Simulation summary

GFN1-xTB (tight binding) gives Pb3SnTe4 (P4/mmm, tetragonal) a cell volume per atom of 28.9 Å^3/atom.

GGA-PBEsol gives LaIn2 (Imma, orthorhombic) a cell volume per atom of 27.3 Å^3/atom.

PET-OMat-S (machine-learned potential) gives Mg2MnFeO6 (P4/mmm, tetragonal) a cell volume per atom of 10.5 Å^3/atom.

r²SCAN gives NbW2Si6 (C222, orthorhombic) (+1% uniaxial strain along [100]) a cell volume per atom of 13.8 Å^3/atom.

GGA-PBEsol gives BaNi2P2 (I4/mmm, tetragonal) a cell volume per atom of 17.8 Å^3/atom.

PBEsol+D3 gives wurtzite ZnSe (P63mc) (-1.2% biaxial strain in the (10-10) plane) a cell volume per atom of 22.1 Å^3/atom. When unstrained ZnSe (P63mc) is measured, the volume is 22.39 Å³/atom (diffraction).

GGA-PBEsol predicts that CuZnO2 (R-3m) (at 12 GPa) has a cell volume per atom of 9.0 Å^3/atom.

GGA-PBEsol gives zircon (ZrSiO4) (-0.75% uniaxial strain along [001]) a cell volume per atom of 10.9 Å^3/atom. Measurements on unstrained ZrSiO4 (I41/amd) find a volume of 10.90 Å³/atom (diffraction).

GGA-PBEsol gives ordered NiP0.5As0.5 (Amm2, orthorhombic) (-1% biaxial strain in the (001) plane) a cell volume per atom of 12.9 Å^3/atom.

GGA-PBEsol predicts that PbSnO3 (P4mm, tetragonal) has a cell volume per atom of 13.7 Å^3/atom. When PbSnO3 (Fd-3m) is measured, the volume is 15.39 Å³/atom (diffraction).

SevenNet-l3i5 (machine-learned potential) predicts that PbBeS2 (R-3m, rhombohedral) has a cell volume per atom of 18.6 Å^3/atom.

PET-OMat-S (machine-learned potential) predicts that IrCo (R-3m, rhombohedral) (+1.2% uniaxial strain along [11-20]) has a cell volume per atom of 13.0 Å^3/atom.